DFT results

According to r2SCAN+SOC, Ru2La2GeSi [P4mm, tetragonal] has a formation enthalpy of -0.80 eV atom⁻¹.
At the WC level, PbK3Se3 [C2/m, monoclinic] shows a formation enthalpy of -0.93 eV atom⁻¹.
According to PBEsol, La2CaSnO6 [R-3] has a formation enthalpy of -2.94 eV atom⁻¹.
According to LDA, Pt2Fe7 [P-31m] (remark: doubtful: it includes the strain energy of another functional's geometry) has a formation enthalpy of 0.16 eV atom⁻¹.
At the SOGGA level, CoNi2IrAl4 [Pmmm] shows a formation enthalpy of -0.71 eV atom⁻¹.
According to r2SCAN+D3(BJ)-ATM+SOC, RbBr2 [I4/mmm, tetragonal] has a formation enthalpy of -1.54 eV atom⁻¹.
At the SCAN level, BaCaAuAs [F-43m] shows a formation enthalpy of -1.06 eV atom⁻¹.
According to rSCAN, Mo2W8NbTa [Cm, monoclinic] (remark: doubtful: it includes the strain energy of another functional's geometry) has a formation enthalpy of -0.06 eV atom⁻¹.
Experimentally, PtAs2 (Pa-3) has a formation enthalpy of -176 kJ/mol (give or take 0.051, at 298 K, from decomposition pressures by torsion effusion). According to LDA, sperrylite (PtAs2) has a formation enthalpy of -0.55 eV atom⁻¹.
According to r2SCAN+rVV10+SOC, Zr2SnS6 [C2/m] has a formation enthalpy of -1.41 eV atom⁻¹.
At the PET-OMAD-S (machine-learned potential) level, Zn2Hg2Se3Te [Cm, monoclinic] shows a formation enthalpy of -0.37 eV atom⁻¹.
At the PBEsol+SOC level, BiGaNb6 [Pm-3, cubic] (remark: doubtful: it includes the strain energy of another functional's geometry) shows a formation enthalpy of -0.06 eV atom⁻¹.
At the HSE06 level, Mo2CaBaN2 [P-4m2, tetragonal] (remark: doubtful: it includes the strain energy of another functional's geometry) shows a formation enthalpy of -0.14 eV atom⁻¹.
According to SCAN, TaSi [I4_1md, tetragonal] has a formation enthalpy of -0.07 eV atom⁻¹.
According to HSE06, Al4Ni2IrRh [Pmm2, orthorhombic] (remark: doubtful: it includes the strain energy of another functional's geometry) has a formation enthalpy of -0.97 eV atom⁻¹.
According to PET-OMat-S (machine-learned potential), Ti3RhAl3Sn2 [P-62m] has a formation enthalpy of -0.41 eV atom⁻¹.
At the PBEsol level, Al2In3N3As2 [R3m, rhombohedral] shows a formation enthalpy of -0.11 eV atom⁻¹.
At the PBEsol level, CuCo3Ca2 [R-3m, rhombohedral] shows a formation enthalpy of 0.08 eV atom⁻¹.
According to PBEsol, Ni4HgCa [F-43m, cubic] has a formation enthalpy of -0.14 eV atom⁻¹.
According to r2SCAN, Li2Zn2PSb [R3m] has a formation enthalpy of -0.50 eV atom⁻¹.
At the HSE06 level, Hg4Mg2Se5Te [P3m1, trigonal] shows a formation enthalpy of -0.64 eV atom⁻¹.
According to RPA@r2SCAN, AlAg2Cu [I4/mmm, tetragonal] has a formation enthalpy of -0.04 eV atom⁻¹.
According to AM05, ZnMo [P2_1/m, monoclinic] has a formation enthalpy of 0.07 eV atom⁻¹.
At the PET-MAD-S 1.6 (machine-learned potential) level, InZn6Y2 [P-3m1, trigonal] shows a formation enthalpy of -0.39 eV atom⁻¹.
At the LDA level, HfCu2Ba2S5 [C2/m, monoclinic] (remark: doubtful: it includes the strain energy of another functional's geometry) shows a formation enthalpy of -1.58 eV atom⁻¹.
According to PBEsol, WBaS4 [I4_1/a, tetragonal] has a formation enthalpy of -1.03 eV atom⁻¹.
At the AM05 level, Mg4SSe2Te [R3m, rhombohedral] shows a formation enthalpy of -1.10 eV atom⁻¹.
In experiments on Sb2Se3 (Pnma), the formation enthalpy is -128 kJ/mol (at 298.15 K, by direct synthesis calorimetry). According to r2SCAN+rVV10, antimonselite (Sb2Se3) has a formation enthalpy of -0.29 eV atom⁻¹.
At the PET-OMat-S (machine-learned potential) level, double perovskite InNaCs2Br6 shows a formation enthalpy of -1.54 eV atom⁻¹.
According to PET-OMat-S+D3(BJ) (machine-learned potential), N2IBrCl2 [P-1] has a formation enthalpy of -0.38 eV atom⁻¹.
According to revTPSS, In4Cu2SbPTe4 [C222, orthorhombic] (remark: doubtful: it includes the strain energy of another functional's geometry) has a formation enthalpy of -0.13 eV atom⁻¹.
According to r2SCAN+D3(BJ), Ta2Ba3O8 [R-3m, rhombohedral] (remark: doubtful: it includes the strain energy of another functional's geometry) has a formation enthalpy of -3.26 eV atom⁻¹.